Calculated properties

- low-temperature LaIr2Si2: DFT (PBEsol) crystallographic density Dx 11.17 g/cm^3, average nearest-neighbour interatomic distance 2.562 Å, lattice parameter a 4.100 Å, c 10.25 Å, ⟨d⟩ from the Ir site to its 4 NNs 2.408 Å; vs experiment: a = 4.094, c = 10.248 Å (diffraction)
- W2CSi in Pmm2: DFT (r2SCAN) V/N 13.1 Å3/atom
- Ti in Fm-3m, at 8 GPa: SevenNet-l3i5 (machine-learned potential) V/N 16.2 Å3/atom; vs experiment: Ti (P63/mmc) at ambient pressure: volume = 17.66 Å³/atom (diffraction)
- bct In: DFT (PBE) D(E) averaged from about 0.2 eV below to about 0.2 eV above EF 0.442 states/eV per atom, average electron speed at the Fermi level 15.19 10⁵ m/s, free-carrier plasma energy averaged over all directions 10.78 eV, in-plane Drude plasma frequency 10.96 eV, Drude plasma energy ħω_p along the c axis 10.39 eV, (ρλ)_avg over directions 6.906 10⁻¹⁶ Ω m²; vs experiment: plasma energy = 10.9 eV (unrestricted Drude plus two-Lorentz fit)
- MgZn2SeTe2 in I-4m2: PET-OMat-S+D3(BJ) (machine-learned potential) K0 48 GPa
- In2NSb in R3m: PET-OMat-S (machine-learned potential) V/N 24.7 Å3/atom
- tetragonal InAl2P2As in I-4m2, no. 119: HSE06@PBE calculated band gap Eg 2.18 eV
- B2 IrAl: DFT (PBEsol) free-carrier plasma energy averaged over all directions 4.367 eV, (ρλ)_avg over directions 23.18 10⁻¹⁶ Ω m²